Formula  Symmetry  Case  Method  Remark  Result  measured
orthorhombic ordered Mg₀.₄Hg₀.₂Zn₀.₄Te(100) surface  Imm2, orthorhombic  slab thickness = 6.7 Å  PET-MAD-S 1.6 (machine-learned potential)  -  specific surface energy 0.35 J/m²  -
orthorhombic Sc₃Se₂S(001) surface  Immm, orthorhombic  slab thickness = 17.1 Å  MACE-MPA-0 (machine-learned potential)  -  specific surface energy 0.59 J/m²  -
monoclinic Zr₂VN₂(110) surface  C2/m, monoclinic  slab thickness = 12.3 Å  LDA  -  mean density of states in a window of roughly ±0.2 eV centred on EF 0.575 states/eV per atom  -
rhombohedral RaWF₆  R3̄m, rhombohedral  neutral Li interstitial, 24-atom supercell, referenced to the pure elements  r2SCAN+SOC  -  ΔEf -0.64 eV  -
tetragonal CaMgSn₆  P4/mmm, tetragonal  -  LDA  -  mean density of states in a window of roughly ±0.4 eV centred on EF 0.466 states/eV per atom  -
A15 Cr3Pt  Pm-3n  Re substituting for Pt, 25% Re  GGA-PBEsol  -  mean density of states in a window of roughly ±0.4 eV centred on EF 1.269 states/eV per atom  -
K2MgSnTe4  I-42m  (100) surface, 12.8 Å film  SOGGA  -  CBM depth below vacuum 4.15 eV  -
NbPt3S8  P-3m1  -  rVV10  -  bulk modulus K 47 GPa  -
tetragonal CdO(100) surface  I4/mcm, tetragonal  slab thickness = 7.6 Å  N12-SX  -  IP 5.38 eV  -
PdNi4Cu4  I4/mmm  (110) surface, 10.7 Å film  MS-B86bl  doubtful: it includes the strain energy of another functional's geometry  specific surface energy 2.15 J/m²  -
AgCo2NiF8  Cmmm  -  SevenNet-0 (machine-learned potential)  not the ground state  lowest zone-centre optic mode frequency (negative when imaginary) 53.35 1/cm  -
orthorhombic ordered Rb₀.₅Li₀.₅Cl(100) surface  Cmcm, orthorhombic  slab thickness = 8.2 Å  r²SCAN  -  specific surface energy 0.24 J/m²  -
WC-type TaN  -  substitutional Ba impurity at the Ta site, on 1 of 18 sublattice sites  r²SCAN  -  mean density of states in a window of roughly ±0.4 eV centred on EF 0.185 states/eV per atom  -
tetragonal ZrIr₂Cu  P4/mmm, tetragonal  -  r2SCAN+SOC  doubtful: it includes the strain energy of another functional's geometry  ΔEf -0.58 eV/atom  -
monoclinic ordered Li₃AcAs₀.₅P₁.₅  Cm, monoclinic  -  PET-OMat-S (machine-learned potential)  -  Hill shear modulus 37.68 GPa; Young's modulus E in the Hill approximation 91.15 GPa; highest Gamma-point phonon wavenumber of the calculated cell 411.8 1/cm; energy relative to the composition-weighted average of Li₃AcP₂ and Li₃AcAs₂ in their P3̄m1 forms 2.453 meV/atom; VRH Poisson's ratio 0.210; longitudinal sound velocity vl (polycrystalline) 4.656 km s⁻¹  -
TaNbC2  P31m  neutral Nb-on-Ta antisite (3-fold site), 36-atom cell  r²SCAN  -  average displacement of first-nearest-neighbor atoms away from the defect site 0.018 Å; largest displacement of a host atom 0.019 Å  -
HfNb2CN2  I4mm  (110) surface, 6.7 Å film  HSE  -  mean density of states in a window of roughly ±0.2 eV centred on EF 0.221 states/eV per atom  -
TlSe-type InGaTe2  I4/mcm  -  r2SCANh  -  calculated maximum gap around the Fermi energy 0.434 eV; calculated HOMO-LUMO energy gap ΔEHL 0.434 eV  -
monoclinic CaFeO₂Cl  C2/m, monoclinic  -  r²SCAN  not the ground state  unit cell dimension a 10.06 Å; lattice parameter b 3.822 Å; cell parameter along the c axis 8.743 Å  a = 9.969, b = 3.811, c = 8.735 Å (single crystal, 295 K, single-crystal X-ray diffraction, on the paper's own axes)
Tl2MnBrCl5  I4mm  -  GGA-PBEsol  -  net magnetic moment μ 0.33 μB per atom  -
RuPt3  -  (110) film, about 10 Å thick ({100} on the underlying cubic axes), with Au for the outermost Pt  GGA-PBEsol  -  net magnetic moment μ 0.17 μB per atom  -
trigonal ordered Cd₀.₈₇₅Zn₀.₁₂₅Se₀.₆₂₅Te₀.₃₇₅  P3m1, trigonal  neutral O interstitial, 48-atom supercell, referenced to the pure elements  MACE-MPA-0 (machine-learned potential)  -  ΔEf -0.19 eV  -
trigonal Nb₃Fe₇CoAl  P3m1, trigonal  neutral vacancy on the Nb sublattice (next to 3 Al, 3 Co, 9 Fe and 1 Nb), 36-atom supercell, referenced to the pure elements  r2SCAN+rVV10  not the ground state; doubtful: it includes the strain energy of another functional's geometry  ΔEf 3.63 eV  -
monoclinic TaAu₅(110) surface  C2/m, monoclinic  slab thickness = 5.6 Å  HSE  -  mean density of states in a window of roughly ±0.2 eV centred on EF 0.312 states/eV per atom  -
orthorhombic TiNbW₂N₄  Amm2, orthorhombic  neutral vacancy on the W sublattice (site 1 of 2), 24-atom supercell, referenced to the pure elements  HSE  doubtful: it includes the strain energy of another functional's geometry  ΔEf 1.67 eV  -
trigonal ordered Mg₀.₃₇₅Cd₀.₁₂₅Zn₀.₅S  P3m1, trigonal  substitutional Ag impurity at the Mg site (site 1 of 3), on 1 of 9 sublattice sites  r²SCAN  -  unit cell dimension a 3.909 Å; cell parameter along the c axis 25.90 Å; mean dopant-site bond length (CN = 4) 2.500 Å; lattice volume change on a per-atom basis 0.088 %  -
Fe2Pt3Cu  P4/mmm  -  r²SCAN  -  calculated band gap 0.00 eV  -
tetragonal NpSbSe  P4/nmm, tetragonal  -  GGA-PBEsol  -  mean density of states in a window of roughly ±0.4 eV centred on EF 2.029 states/eV per atom; spin polarization near the Fermi level 89.27 %; maximum spin magnetic moment on a single atom 3.526 μB  -
cubic KNa₂P(110) surface  Fm3̄m, cubic  slab thickness = 5.1 Å  LDA  doubtful: it includes the strain energy of another functional's geometry  specific surface energy 0.41 J/m²  -
tetragonal CaCuAs(110) surface  I4₁md, tetragonal  slab thickness = 7.2 Å  GGA-PBEsol  -  CBM depth below vacuum 3.67 eV  -
monoclinic KRbSn₂S₂O  C2/m, monoclinic  -  HSE  -  harmonic mean of the directional hole effective masses 0.323 m₀  -
orthorhombic LaSc₂Ga₄(100) surface  Immm, orthorhombic  slab thickness = 8.1 Å  HSE03  doubtful: it includes the strain energy of another functional's geometry  specific surface energy 1.36 J/m²  -